[PBE0@PBE] Hg2CdTe3 in C2 (remark: doubtful: the k-points may have missed a band edge, or a crossing of bands): computed energy gap = 1.36 eV
[vdW-DF] Sn3MgO4 in Amm2, 2D slab, 2-layer stack: computed energy gap = 1.65 eV
[HSE06@PBE] GaBNP in R3m: computed energy gap = 1.53 eV
[DFT (PBE)] (1 0 0) NbMoSi4 surface in Cmmm, 6.9 Å slab: computed energy gap = 0.00 eV
[HSE06 hybrid DFT] rock-salt AgCl: computed energy gap = 2.44 eV; vs experiment: band gap = 3.25 eV (0 K, indirect)
[HSE06@PBE] InGaAlSb3 in Imm2: computed energy gap = 0.88 eV
[PBE0] In2O3 in Pbcn: computed energy gap = 3.22 eV; vs experiment: In2O3 (cubic bixbyite, Ia-3): band gap = 2.9 eV (indirect)
[HSE06@PBE] wurtzite AlSb in P63mc, (10-10) surface, 15.2 Å film: computed energy gap = 1.54 eV; vs experiment: bulk AlSb (F-43m): band gap = 1.6 eV (300 K)
[HSE06 hybrid DFT] Sb2SSeTe in R3m, 2D slab, 1 ML: computed energy gap = 1.29 eV
[AM05] Ge3Si3N8 in P-6: computed energy gap = 2.92 eV
[DFT-LDA] AuCu2 in P-3m1: computed energy gap = 0.00 eV
[GLLB-SC] Bi3SbTe6 in Pm: computed energy gap = 0.80 eV
[HSE06 hybrid DFT] Bi3AsSb4Se6Te6 in Pm: computed energy gap = 0.38 eV
[PBE0] Sr3Zr2Nb2O12 in R-3m: computed energy gap = 4.32 eV
[PBE+D3] ordered In0.6Al0.4As0.8Sb0.2 in R3m: computed energy gap = 0.00 eV
[DFT-LDA] (1 1 0) chalcopyrite CuAlSe2 surface, 5.9 Å slab: computed energy gap = 0.63 eV; vs experiment: bulk CuAlSe2 (chalcopyrite, I-42d): band gap = 2.67 eV
[vdW-DF2] ordered Mg0.5Zn0.5O, slab model of the (001) surface, roughly 9 Å in thickness, a {100} face of the cubic parent, outermost zinc substituted with calcium: computed energy gap = 1.36 eV
[HSE06@PBE] Bi3SbS6, 2D slab: computed energy gap = 1.44 eV
[DFT (PBE)] CaHCl in P63/mmc, (11-20) surface, 5.8 Å film: computed energy gap = 2.87 eV
[DFT (PBEsol)] (1 1 0) LaSO surface in Cmce, 8.0 Å slab: computed energy gap = 1.90 eV; vs experiment: bulk LaSO (Cmce): band gap = 2.56 eV (powder, diffuse reflectance)
[DFT (PBE)] ordered In0.75Ga0.25S, 2D slab: computed energy gap = 1.71 eV
[HSE06@PBE] Pb2Si3C5 in C2, (100) surface, 11.2 Å film: computed energy gap = 1.39 eV
[optB88-vdW] ordered Al1.5In0.5SbBi in Fmm2: computed energy gap = 0.00 eV
[DFT (PBEsol)] Na3Bi, slab model of the (10-10) surface, thickness ≈ 9 Å, Li substituted for the outermost Na (remark: doubtful: the gap is so narrow that the bands may be crossed or inverted): computed energy gap = 0.04 eV
[DFT-LDA] (1 1 0) tetragonal AgGaS2 surface, 4.0 Å slab: computed energy gap = 2.40 eV; vs experiment: bulk AgGaS2 (chalcopyrite, I-42d): band gap = 2.75 eV
[HSE06 hybrid DFT] ordered Sn0.5Ge0.5BiSbTe4, 2D slab: computed energy gap = 0.90 eV
[DFT (PBEsol)] ordered Hg0.5Mg0.5S in P4/mmm: computed energy gap = 0.00 eV
[LAK] R8 Si: computed energy gap = 0.23 eV; vs experiment: Si (phase not stated): band gap = 1.12 eV (298 K, indirect, bulk)
[HSE06 hybrid DFT] Sc2Al3InN6 in Cm: computed energy gap = 2.86 eV
[HSE06@PBE] Ge2SSe in P21/m, sheet, 3 layers: computed energy gap = 1.56 eV; vs experiment: bulk Ge2SSe (alloy, Pnma): band gap = 1.38 eV (polarised absorption and photoreflectance)
[HSE03] InBiGaAlSb4 in I-4: computed energy gap = 0.00 eV
[PBE0+D3(BJ)-ATM] Cu2SO4 in Fddd, 2D slab, 2-layer stack: computed energy gap = 4.09 eV